Computed values

According to N12, Co2IrMo4Rh (P4/nmm, no. 129) ((2,2) superlattice) has a volume of 13.6 Å³ per atom.
At the PET-OMat-S (machine-learned potential) level, Cs2NiRhS4 (P2/c, no. 13) ((2,2) superlattice) shows a volume of 22.5 Å³ per atom.
According to PET-OMat-S (machine-learned potential), Ni2Ta3 (I4/mmm, no. 139) has a volume of 15.3 Å³ per atom.
At the GGA-PBEsol level, CoNiSi2 (P21/m, no. 11) ((1,1) superlattice) shows a volume of 11.6 Å³ per atom.
According to DFT-LDA, manganese diboride (MnB2) (P6/mmm, no. 191) (remark: not the ground state) has a volume of 7.1 Å³ per atom. Measurements on it find a volume of 7.93 Å³/atom (diffraction).
According to r2SCAN meta-GGA, Hf2Ru (P4/mmm, no. 123) has a volume of 18.5 Å³ per atom.
According to PET-OMat-S (machine-learned potential), titanium monoselenide (TiSe) (P-6m2, no. 187) has a volume of 17.3 Å³ per atom. Measurements on TiSe (P63/mmc) find a volume of 17.06 Å³/atom (diffraction).
According to DFT-LDA, Bi2N2Pb3Sr3 (P-6m2, no. 187) ((1,1) superlattice) has a volume of 26.2 Å³ per atom.
According to GGA-PBEsol, FeNi2 (P-3m1) has a volume of 10.6 Å³ per atom.
At the optPBE-vdW level, TiAu2 (I4/mmm) shows a volume of 17.4 Å³ per atom. Experimentally, it has a volume of 16.74 Å³/atom (diffraction).
According to GGA-PBEsol, CaCoAuGe2 (I-4m2) has a volume of 17.8 Å³ per atom.
At the GGA-PBEsol level, Zn2Sn2Ge2P2BiAs (P1) (1 + 1 superlattice) shows a volume of 22.8 Å³ per atom.